ordered InAs$_{0.5}$P$_{0.5}$ in P-4m2
functional: PBE+D3(BJ)
remark: doubtful: the gap is so narrow that the bands may be crossed or inverted
computed energy band gap: 0.13 eV

wurtzite BeO in P63mc, (10-10) surface, 9.3 Å film
functional: revTPSS
remark: doubtful: it includes the strain energy of another functional's geometry
surface energy γ: 1.52 J/m^2

Hg3AsSe3SI in P63mc, sheet, 1 layer
functional: r2SCAN+D3(BJ)
enthalpy of formation: -0.17 eV per atom

CuLiO$_2$ (100) in C2/m, 12.5 Å film
functional: HSEsol
remark: doubtful: the step to a band edge, which was taken from another method's bands, may not hold here
electron affinity: 5.56 eV

CoGe$_2$Ni in Pmc2$_1$
functional: DFT-LDA
D(E) averaged from about 0.4 eV below to about 0.4 eV above E$_F$: 0.392 states/eV per atom

MoNbW (100) in Fmm2, 8.0 Å film
functional: DFT (PBE)
surface energy γ: 3.26 J/m^2

S$_4$Se$_2$Sn$_3$ in C2/m
functional: SevenNet-0+D3(BJ) (machine-learned potential)
B$_0$: 27 GPa

In$_3$Y, (111)-oriented slab, about 11 Å thick, with Pd for the outermost In
functional: DFT (PBEsol)
computed energy band gap: 0.00 eV

PdNiBi2 in P-3m1, (11-20) surface, 8.4 Å film
functional: DFT (PBEsol)
D(E) averaged from about 0.2 eV below to about 0.2 eV above E$_F$: 0.587 states/eV per atom

ordered Mg$_{0.2}$Cd$_{0.8}$Te in I-4m2
functional: DFT (PBEsol)
enthalpy of formation: -0.46 eV per atom

CCrMoN (11-20) in P-6m2, 4.2 Å film
functional: DFT (PBEsol)
remark: doubtful
D(E) averaged from about 0.2 eV below to about 0.2 eV above E$_F$: 0.807 states/eV per atom

AuZnGa in P-62m, (10-10) surface, 12.5 Å film
functional: DFT (PBEsol)
surface energy γ: 0.97 J/m^2

ordered W$_{0.5}$Mo$_{0.5}$N in P3m1, C$_{i}^{0}$ center, 36-atom cell
functional: r2SCAN meta-GGA
D(E) averaged from about 0.4 eV below to about 0.4 eV above E$_F$: 0.414 states/eV per atom

AlN$_3$Sc$_2$ in P2/m, H$_{i}^{0}$ center, 24-atom cell
functional: DFT (PBE)
maximum host-atom displacement: 0.416 angstrom

Mg3SSeTe in No. 156
functional: DFT (PBEsol)
V/N: 27.1 Å^3/atom

Ca$_2$H$_9$MgNi$_3$ in P-3m1
functional: DFT-LDA
D(E) averaged from about 0.4 eV below to about 0.4 eV above E$_F$: 0.144 states/eV per atom

N$_3$Sc$_2$Y in P2/m, V$_{N}^{0}$ center (site 2 of 4), 24-atom cell, from the pure elements
functional: DFT (PBE)
formation enthalpy: 3.10 eV

CuCl in P42/ncm, sheet, 3 layers
functional: HSE06 hybrid DFT
computed minimum direct band gap: 3.782 eV
expt.: bulk CuCl (F-43m): band gap = 3.4 eV

C$_3$Ta$_2$Zr in P-3m1
functional: r2SCAN meta-GGA
lattice parameter along the a axis: 3.213 angstrom
cell length c: 15.74 angstrom

CrCuF$_4$ (100) in Cmmm, 10.1 Å film
functional: DFT (PBE)
mean nearest-neighbor separation: 1.969 angstrom
separation of the film's two opposite outermost atomic planes: 9.183 angstrom
closest atom–atom distance: 1.909 angstrom

ordered ZnSe$_{0.25}$S$_{0.75}$ in P-43m
functional: DFT-LDA
largest normal-mode wavenumber at the simulation cell's Brillouin-zone center: 321.7 1/cm
formation energy referenced to the F-43m phases of ZnS and ZnSe: 7.845 meV atom⁻¹

monoclinic hafnium oxide in P2$_1$/c, Y$_{Hf}$ center, 25% Y
functional: DFT (PBE)
lattice parameter along the a axis: 5.301 angstrom
lattice parameter b: 5.274 angstrom
cell length c: 5.398 angstrom
mean dopant-site bond length (CN = 7): 2.291 angstrom
ΔV/V (per-atom volumes): 4.792 %

Br$_2$Ge$_3$N$_2$Sn, nanosheet
functional: SCAN
remark: doubtful
ionization potential (IP): 5.61 eV

Si7Ge in P-43m, neutral Ge-on-Si antisite (next to 1 Ge and 3 Si), 32-atom cell
functional: DFT (PBE)
computed largest E$_g$ near the Fermi energy: 0.418 eV
computed gap between the highest occupied and lowest unoccupied levels: 0.418 eV